r2SCAN meta-GGA gives Ba₂ZnZrS₅ in Pca2₁ (ISPIN = 1) a density ρ of 4.15 g cm⁻³ and a crystal binding energy relative to isolated atoms of 4.81 eV/atom.
r2SCAN+U gives BaCu₂O₃ in I4₁/amd a magnetic moment of 0.00 μB per atom.
r2SCAN meta-GGA predicts that MgCr2C in P63/mmc has a largest atomic magnetic moment of 1.97 μB, a spontaneous magnetization of 0.00 T, an abs((N_↑ − N_↓)/(N_↑ + N_↓)) at EF of 0.00 % and a lowest energy among non-FM spin configurations, referenced to FM of -89 meV per magnetic atom.
When LiCa4B3N6 (Im-3m) is measured, the volume is 12.86 Å³/atom (diffraction). r2SCAN meta-GGA gives LiCa₄B₃N₆ in Im3̄m an atomic volume of 12.7 Å^3/atom.
HSE06 hybrid DFT predicts that Si₃As₂ in P6₃/mmc has a calculated Eg of 1.64 eV.
r2SCAN meta-GGA predicts that YMo₂N₅ in P1̄ has a ΔEf of -0.78 eV/atom.
derived from the RPA on the spins' coupling (on r2SCAN+U's orbitals) gives Sr₂YFe₃O₈ in P4/mmm a RPA stabilisation of the most favourable antiparallel state with respect to the ferromagnet of 252 meV per magnetic atom.
r2SCAN+rVV10 gives BiGeS4 in P-3 a ΔEf of -0.30 eV/atom.